* MnRuAs (space group P-62m, #189), at 6 GPa: PBE magnetic moment 1.31 Bohr magnetons per atom; vs observed: MnRuAs (Fe2P type, P-62m) at ambient pressure: saturation moment per atom 1.3 μB
* MnIrSi (space group Pnma, #62): PBE magnetic moment 1.11 Bohr magnetons per atom
* L12 Ni<sub>3</sub>Fe: SCAN magnetic moment 1.33 Bohr magnetons per atom; vs observed: saturation moment per atom 1.183 μB (magnetic induction)
* K<sub>2</sub>TlCrF<sub>6</sub> (space group Fm-3m, #225): PBE magnetic moment 0.30 Bohr magnetons per atom
* CoAu<sub>2</sub>Ag (space group Pmm2, #25): PBE magnetic moment 0.44 Bohr magnetons per atom
* FePd (space group R-3m, #166): r2SCAN magnetic moment 1.67 Bohr magnetons per atom; vs observed: Fe0.5Pd0.5 (alloy, Fm-3m): saturation moment per atom 1.586 μB
* PtCo<sub>2</sub>Pd<sub>5</sub> (space group Pm, #6): PW91 magnetic moment 0.72 Bohr magnetons per atom
* VSnAs<sub>2</sub>Cl<sub>2</sub> (space group P2/m, #10), at 2 GPa: LDA magnetic moment 0.07 Bohr magnetons per atom
* TaNb<sub>2</sub>TiCo<sub>8</sub> (space group P3m1, #156), +1% uniaxial strain along [0001]: PBE magnetic moment 0.32 Bohr magnetons per atom
* LiRu3Si2 (space group P6/mmm): SCAN magnetic moment 0.38 Bohr magnetons per atom
* SrCaHfIrO<sub>6</sub> (space group I-4, #82), +2.25% uniaxial strain along [100]: PBEsol magnetic moment 0.08 Bohr magnetons per atom
* Mo<sub>3</sub>FeN<sub>4</sub> (space group P2/m, #10), -1.5% uniaxial strain along [010]: PBE magnetic moment 0.35 Bohr magnetons per atom
* Mg2MnIr5B2 (space group P4/mbm): PBE magnetic moment 0.00 Bohr magnetons per atom
* CoGe (space group Pm-3m, #221): MS2 magnetic moment 0.45 Bohr magnetons per atom
* Fe2OS (space group P-6m2), at 10 GPa: PBEsol magnetic moment 0.69 Bohr magnetons per atom
* Cs<sub>2</sub>MnFeS<sub>4</sub> (space group Imm2, #44), -2% biaxial strain in the (001) plane: optB88-vdW (remark: not the ground state) magnetic moment 0.53 Bohr magnetons per atom
* CoAgCu (space group P3m1), -4.5% biaxial strain in the (0001) plane, other dimensions held: PBEsol magnetic moment 0.00 Bohr magnetons per atom
* RhCo<sub>3</sub>Pt (space group R3m, #160), +1.6% biaxial strain in the (0001) plane: PBEsol magnetic moment 1.20 Bohr magnetons per atom
* MgCr<sub>2</sub>O<sub>4</sub> (space group I4<sub>1</sub>/amd, #141), +3% biaxial strain in the (001) plane, other dimensions held: PBEsol magnetic moment 0.00 Bohr magnetons per atom
* Fe<sub>2</sub>Pd<sub>5</sub>Cu<sub>3</sub>B<sub>2</sub> (space group F-43m, #216): PBE magnetic moment 0.43 Bohr magnetons per atom
* CsCl-type ZrCu: r2SCAN (remark: doubtful) magnetic moment 0.38 Bohr magnetons per atom
* Fe2CoPd (space group P4/mmm), on the lattice of Fe2CoNi: revTPSS magnetic moment 1.90 Bohr magnetons per atom
* TaVSe5 (space group I4mm): PBEsol magnetic moment 0.12 Bohr magnetons per atom
* Co<sub>4</sub>Cu<sub>3</sub>Al<sub>7</sub> (space group P3m1, #156), -1.6% uniaxial strain along [11-20]: PBE magnetic moment 0.23 Bohr magnetons per atom
* Hf<sub>3</sub>RuNi<sub>2</sub>Ge<sub>3</sub> (space group Amm2, #38): PBE magnetic moment 0.00 Bohr magnetons per atom
* CuBr2, sheet: PBEsol magnetic moment 0.31 Bohr magnetons per atom
* MnCoNi6 (space group C2/m), -1% biaxial strain in the (001) plane: PBE magnetic moment 1.08 Bohr magnetons per atom
* Cd<sub>2</sub>MnSeTe<sub>2</sub> (space group Imm2, #44), -3% biaxial strain in the (001) plane, other dimensions held: LDA magnetic moment 0.83 Bohr magnetons per atom
* MoFeSn (space group P6<sub>3</sub>/mmc, #194), -3% biaxial strain in the (0001) plane: SCAN magnetic moment 0.00 Bohr magnetons per atom
* RhCo (space group R-3m, #166), -3% biaxial strain in the (11-20) plane: PBE magnetic moment 0.89 Bohr magnetons per atom
* ZnMnSeS (space group P3m1, #156), +1.6% biaxial strain in the (0001) plane: PBE+U magnetic moment 1.25 Bohr magnetons per atom
* VPF (space group Cmmm, #65): PW91 (remark: not the ground state) magnetic moment 0.41 Bohr magnetons per atom